Simulation summary

Crystal, Space group, Case, Functional, Remark, Result, measured
HfVO4, "I41md, tetragonal", -, PBEsol+U, -, largest spin moment on one atom 1.033 μB, -
zinc blende gallium arsenide, -, -, LDA, -, bulk modulus 74 GPa, "bulk modulus = 74.8 GPa (single crystal, 300 K, from single-crystal elastic constants)"
ordered LiCl0.75Br0.25, "Cmmm, orthorhombic", uniaxial [100] strain of -3%, PBE, -, longest distance from Cl to its first shell of neighbours 2.650 Å; mean transverse strain 0.727 %, -
HfZrTi2O8, Pmm2, -, PBEsol, -, calculated band gap 2.28 eV, -
Ga2AlN3, P3m1, -, LDA, -, mean electron mass 0.24 m_e, -
ordered In0.5Ga0.5P0.5As0.5, "R3m, rhombohedral", -, SevenNet-0 (machine-learned potential), -, energy of formation -0.27 eV/atom, -
TaInS2, P-6m2, -, PBEsol, -, volume 20.2 Å³/atom, -
ordered W0.5Mo0.5S1.5Se0.5, "P3m1, trigonal", -0.8% (0001) biaxial strain, GFN1-xTB (tight binding), doubtful: it relaxed to a cell whose proportions differ from the given one's by over 8%, volume 17.5 Å³/atom, -
MgZnO2, R3m, -2.25% biaxial strain in the (10-10) plane, HSE06@PBE, -, calculated smallest direct gap 3.461 eV, "MgZnO2 (alloy, P63mc): band gap = 4.5 eV (film)"
Mn3Co3Pt2, "P4mm, tetragonal", uniaxial [110] strain of -2.4%, r²SCAN, not the ground state, net moment 2.24 μB/atom, -
Pt5NiGe2Si2, "Cm, monoclinic", "-3% (001) biaxial strain, out-of-plane dimension fixed", LDA, -, "density of states at the Fermi level 0.337 states/eV per atom; mean in-plane stress, positive in tension -15.98 GPa", -
Mn4Ni3Pd, "Im-3m, cubic", +3% (111) biaxial strain, PBE, -, net moment 0.00 μB/atom, -
NaH2P3O9, P-1, on the lattice of NaH2As3O9, HSE06@PBE, -, calculated smallest direct gap 7.059 eV, -
Ta2O5 (tantala), "I4/mmm, tetragonal", -, LAK, doubtful: it includes the strain energy of another functional's geometry, energy relative to the Cm structure 88.60 meV/atom, -
SnWO5, "Pmn21, orthorhombic", pressurized to 3 GPa, PBE, -, volume 14.4 Å³/atom, -
NaBiSe2, "Fd-3m, cubic", -, PBE+D3, doubtful, hole mass (harmonic mean over directions) 1.017 m_e, -